Computed values

compound  space group  functional  remark  result  measured
Tl6SeI4  P4/mnc  LAK  -  cell length a 9.611 Å; unit-cell edge length c 10.096 Å  a = 9.178, c = 9.675 Å (diffraction)
dimagnesium silicide  Fm-3m  PBEsol  -  K0 56 GPa  bulk modulus 57 GPa
C14 CaMg2  -  vdW-DF-cx  -  atomic volume 28.0 Å³/atom  volume 28.62 Å³/atom (diffraction)
bismuth oxyselenide  I4/mmm  HSE06  -  atomic volume 18.4 Å³/atom  volume 18.49 Å³/atom (diffraction)
Ba3Ho2P4S16  Pbcn  r²SCAN0  -  formation energy from the elements -1.45 eV per atom  -
bismuth oxide iodate  Pca21  HSEsol  -  formation energy from the elements -0.72 eV per atom  -
CsCl-type caesium iodide  -  PBE0  -  low-frequency dielectric constant 8.4  static permittivity 6.59
α-MnAs  P63/mmc  PBE+U  -  magnetic moment per atom 2.02 Bohr magnetons per atom  saturation moment per atom 1.7 μB (NiAs type, extrapolated to 0 K, magnetization)
half-Heusler zirconium nickel stannide  -  rVV10  -  K0 118 GPa  -
Ni3(BO3)2  Pnnm  BLYP  in its own antiferromagnetic order  magnetic moment per atom 0.00 Bohr magnetons per atom  -
K3GdF6  P21/c  LDA  -  top Γ-point phonon frequency ν_max with the long-range dipole-dipole (LO-TO) correction 475 cm^-1  -
Y5Sn3  P63/mcm  optB86b-vdW  -  cell length a 8.904 Å; unit-cell edge length c 6.516 Å  a = 8.902, c = 6.536 Å (hexagonal, hP16)
TmPO4  I41/amd  MS2  -  formation energy from the elements -3.13 eV per atom  formation enthalpy -1965 kJ/mol (powder, 298.15 K, oxide-melt solution calorimetry)
shandite Co3Sn2S2  -  PBE+D3  -  magnetic moment per atom 0.14 Bohr magnetons per atom  saturation moment per atom 0.1329 μB (shandite, magnetometry)
CrB-type ZrNi  -  r²SCANh  -  atomic volume 16.4 Å³/atom  volume 16.65 Å³/atom (diffraction)
HfPtSn  F-43m  BLYP  -  cell length a 6.479 Å  a = 6.31 Å (diffraction)